Computed values

[GGA-PBE] orthorhombic Ge3Si [Imm2], neutral Si on the Ge site (Si_Ge) (next to 2 Ge and 2 Si), 32-atom supercell, Ge-rich conditions (remark: doubtful: it includes the strain energy of another functional's geometry): defect formation enthalpy ΔHf = -0.24 eV
[DFT-LDA] NaCl-type TlI(110), 7.6 Å thick (remark: doubtful: it includes the strain energy of another functional's geometry): surface energy γ = 0.31 J m-2
[PBE0@PBE] orthorhombic CaZnF4(010) [Cmmm], 14.1 Å thick: VBM depth below vacuum = 10.27 eV
[r2SCAN meta-GGA] rhombohedral KO3Br(11-20) [R3m], 12.1 Å thick: electron affinity (EA) = 2.12 eV
[r2SCAN+D3(BJ)] rhombohedral BiSbSe3 [R3m], two-dimensional (2D) nanosheet, 2-layer-thick film (remark: doubtful): VBM depth below vacuum = 5.55 eV
[WC] tetragonal BNbO4(110) [I4_1/amd], 4.4 Å thick: surface energy γ = 1.57 J m-2
[DFT-LDA] MoGe2, (001)-oriented film, ~12 Å thick, outermost Ge replaced by Al: work function = 3.63 eV
[GGA-PBEsol] B20 NiSi [P213], (001) surface, 8.9 Å film: surface energy γ = 1.07 J m-2
[r2SCAN meta-GGA] rhombohedral Al5P3N2(11-20) [R3m], 7.2 Å thick (remark: doubtful: it includes the strain energy of another functional's geometry): surface energy γ = 0.55 J m-2
[r2SCAN meta-GGA] HfSSe, two-dimensional (2D) nanosheet: unit cell dimension a = 3.701 Å, lattice parameter b = 6.406 Å, average nearest-neighbor distance = 2.583 Å, vertical distance between the top and bottom atoms = 3.187 Å, average bond length from Se to its 3 closest atoms = 2.665 Å
[GGA-PBE] orthorhombic BaZrO3 [Cmmm], N atom occupying an O lattice site (N_O) (site 2 of 2), 8.33% N-doped, under +0.8% (110) epitaxial strain: net spin magnetisation per cell = 1 μ_B, maximum local spin moment = 0.466 μ_B
[GLLB-SC] Bi2Te2S [R3m]: theoretical Eg (direct) = 1.193 eV [measured: Bi2Te2S (R-3m): band gap = 0.22 eV (polycrystal, from the Seebeck coefficient against temperature)]
[PET-MAD-S 1.6 (machine-learned potential)] Cd2SeS [P-4m2]: bulk modulus B0 = 54 GPa
[r2SCAN meta-GGA] orthorhombic InAlAsP [Pmm2], neutral As-site vacancy (V_As), 32 atoms/cell (remark: doubtful): net spin magnetisation per cell = 1 μ_B
[PBE+D3] Cu2SeBr [R3m]: N(E) within ~0.4 eV of EF = 0.544 states/eV per atom
[PBE+D3(BJ)] monoclinic Cd2Hg8S8TeSe [Pm] (remark: doubtful: it includes the strain energy of another functional's geometry): formation enthalpy = -0.26 eV/atom
[optB88-vdW] TlAlPAs [R3m], Ti substituting for Tl (next to 1 As and 3 P), 1 in 8 (remark: doubtful: it includes the strain energy of another functional's geometry): ΔE_sub = -1.37 eV
[PET-MAD-S 1.6+D3(BJ) (machine-learned potential)] ZnSiN2 [R3m] (remark: without LO-TO splitting): maximum zone-center phonon frequency (no LO-TO splitting) = 1024 cm⁻¹
[DFT-LDA] Janus PtSSe, two-dimensional (2D) nanosheet, 4-layer-thick film (remark: doubtful): N(E) within ~0.2 eV of EF = 0.174 states/eV per atom
[GGA-PBEsol] trigonal GaAlP2 [P3m1], Pb atom occupying an Al lattice site (Pb_Al) (site 2 of 3), site fraction 1/9 (remark: doubtful): net spin magnetisation per cell = 0.246 μ_B, maximum local spin moment = 0.027 μ_B
[GGA-PBE] monoclinic Sn4Ge3(001) [C2/m], 12.3 Å thick: surface energy γ = 0.28 J m-2
[LAK] rhombohedral CrBr3, two-dimensional (2D) nanosheet, 2-layer-thick film: electron affinity (EA) = 4.77 eV
[GGA-PBE] α-cristobalite GeO2(001) [P4_12_12], 5.5 Å thick: electron affinity (EA) = 5.99 eV
[DFT-LDA] monoclinic MgZn4O5 [Cm], neutral O-site vacancy (V_O) (site 1 of 5), 30-atom supercell, referenced to the pure elements (remark: doubtful: it includes the strain energy of another functional's geometry): defect formation enthalpy ΔHf = 4.57 eV